Task: estimate the HSE result for cubic Hf3N4 (I-43d, #220) (+2.4% [111] uniaxial strain).
Answer: calculated minimum direct energy gap 1.962 eV, hole effective mass (harmonic mean over directions) 0.528 m_0 and uniaxial tensile stress (negative in compression) 6.241 GPa
As measured, unstrained Hf3N4 (I-43d) has a band gap of 1.8 eV (at an unstated temperature, by x-ray absorption and emission).

Q: What does GGA-PBEsol give for C14H18Br2At2N2 (P-1)?
A: The calculated minimum direct energy gap is 2.424 eV.

Q: What does DD-PBE0 give for C8H8Br4 (P2_1/c, #14)?
A: The calculated minimum direct energy gap is 5.779 eV.

Task: estimate the HSE06+D3 result for HgO (P3221) (-1% uniaxial strain along [11-20]).
Answer: calculated minimum direct energy gap 2.797 eV, E_strain 0.157 meV atom⁻¹ and uniaxial tensile stress (negative in compression) -0.338 GPa

Task: estimate the HSE06+D3 result for C4H6Cl10Ge4 (P-1, #2) (-0.5% [010] uniaxial strain).
Answer: calculated minimum direct energy gap 5.394 eV, E_strain 0.085 meV atom⁻¹ and uniaxial tensile stress (negative in compression) -0.065 GPa

Q: What does r²SCAN give for Tl2SCl4Br2 (I4/mmm, #139) (in the Cs2SCl4Br2 lattice)?
A: The calculated minimum direct energy gap is 2.326 eV.

Task: estimate the HSE result for CsKH2Cl4 (I422, #97) (in the CsKH2Br4 lattice).
Answer: calculated minimum direct energy gap 6.163 eV

Q: What does TPSSh give for CsLi3Ta4Se12 (Im-3, #204)?
A: The calculated minimum direct energy gap is 0.207 eV.